Simulation summary

Formula, Space group, Case, Method, Result, expt.
CrP₂O₇, "P2₁, No. 4", temperature: 300, "Boltzmann equation in PET-OMat, on a structure that the potential relaxed and DFT didn't", "average phonon linewidth-to-frequency ratio at room temperature from the Boltzmann transport equation with a machine-learned interatomic potential 2.00 %; coherence fraction κC/κL at room temperature (MLIP, BTE) 10.83 %; fractional four-phonon scattering rate Γ4/Γ_tot of heat-carrying phonons at room temperature from the Boltzmann transport equation (BTE) using an ML interatomic potential 18.4 %; phonon mean free path at which the normalized cumulative κL reaches 0.5 (BTE with an MLFF, T = 300 K) 12.5 nm", -
AgZnGaTe₃, "I4̄2d, No. 122", (001) surface plane, r²SCAN+rVV10, surface energy σ 0.48 J m⁻², -
SrAlTaO5, C2/c, (10-2) surface, DFT-r2SCAN, surface energy σ 1.19 J m⁻², -
Hf₃SnC, "Cmcm, No. 63", (010) surface plane, DFT-r2SCAN, surface energy σ 1.79 J m⁻², -
cubic spinel CdCr₂O₄, -, -, DFT-r2SCAN, cell volume per atom 11.4 Å^3/atom, volume 11.34 Å³/atom (diffraction)
Cu₂Ga₂TeSe₃, "C2, No. 5", -, strained cells' stresses (r²SCAN), longitudinal modulus used as AMSET input 106 GPa, -
Sm₃AlO₆, "Cmc2₁, No. 36", -, "r²SCAN, of the electrons alone, at long wavelengths", birefringence δ 0.019; refractive index 1.954, -
Y₃CuSnSe₇, "P6₃, No. 173", -, "strained cells' levels (r²SCAN, without spin-orbit coupling)", electron deformation potential 2.2 eV, -
CaNi₄O₆, "Cmcm, No. 63", -, r²SCAN+rVV10, width of the hyperbolic energy window 0.00 eV; C*ab 6; lightness index L* 60; CIE a* -1; b* (yellowness/blueness) -6; α_sol (flat surface) 70 %, -
SnVO₄, "C2/m, No. 12", -, DFT-HSE06, calculated minimum direct band gap 2.27 eV, -
Al₂CS, "I4̄2d, No. 122", -, DFT-r2SCAN, r2SCAN high-frequency relative permittivity 6.02, -
Na₂Lu₂B₂TeO₁₀, "P2₁/c, No. 14", -, DFT-HSE06, highest principal lattice thermal conductivity at room temperature from the Peierls–Boltzmann equation with the HSE06 hybrid functional 4.21 W/m·K, -
YTh₃, "Pm3̄m, No. 221", -, r²SCAN+rVV10, theoretical density 10.28 g/cm^3; formation energy ΔEcp relative to the most competing phases 67 meV/atom; E_coh per atom 5.78 eV atom⁻¹; electronic density of states at the Fermi level N(EF) 1.25 per eV per atom, -
Zn₂SnS₄, "I4̄2m, No. 121", -, r²SCANh, cell volume per atom 22.5 Å^3/atom, -
V₅GaC₂, "Immm, No. 71", -, "r²SCAN+rVV10, from the optical spectrum", plasma frequency of the Drude term 3.23 eV, -
CsMnH₃, "R3̄m, No. 166", -, DFT-HSE06, calculated energy gap 2.03 eV, -